formula & space group & case & expt. & theory & remark & result \\
\hline
2H-tin disulfide & P-3m1, trigonal & - & band gap = 2.1 eV (n-type) & HSE06+D3(BJ) & - & computed band-gap energy 2.34 eV \\
HfZr3C & Pm-3m & on the lattice of HfZr3O & - & SCAN & - & near-Fermi-level density of states (DOS, window half-width ≈ 0.2 eV) 1.020 states/eV per atom \\
Pb3CdSTe3 & R3m & - & - & LDA & - & bulk elastic modulus 55 GPa \\
YIn2SbTe6 & Pm, monoclinic & - & - & r²SCAN+rVV10 & - & electron effective mass 0.49 mₑ \\
ordered GaSe0.25S0.75 & Cm, monoclinic & - & - & LDA & - & cell volume per atom 21.5 Å^3/atom \\
γ''-NbNi3 & I4/mmm & - & - & HSE & without LO-TO splitting & highest-frequency Γ mode without LO–TO splitting 252 cm⁻¹ \\
InBiS2 & P2/c, monoclinic & - & - & PET-OMat-S (machine-learned potential) & - & cell volume per atom 26.4 Å^3/atom \\
PtAuAgZn & P4mm, tetragonal & - & - & AM05 & - & formation energy -0.24 eV per atom \\
NaAlSeS & C2, monoclinic & - & - & GGA-PBEsol & - & electron effective mass 0.23 mₑ \\
NaAgTiF6 & P312, trigonal & - & - & GGA-PBEsol & - & formation energy -2.73 eV per atom \\
Au2AgZn & P4/mmm, tetragonal & - & - & PET-OMAD-S (machine-learned potential) & without LO-TO splitting & highest-frequency Γ mode without LO–TO splitting 179 cm⁻¹ \\
fcc copper & - & ε_[110] = +2%, uniaxial & unstrained Cu (Fm-3m): volume = 11.83 Å³/atom (diffraction) & LDA & - & cell volume per atom 10.9 Å^3/atom \\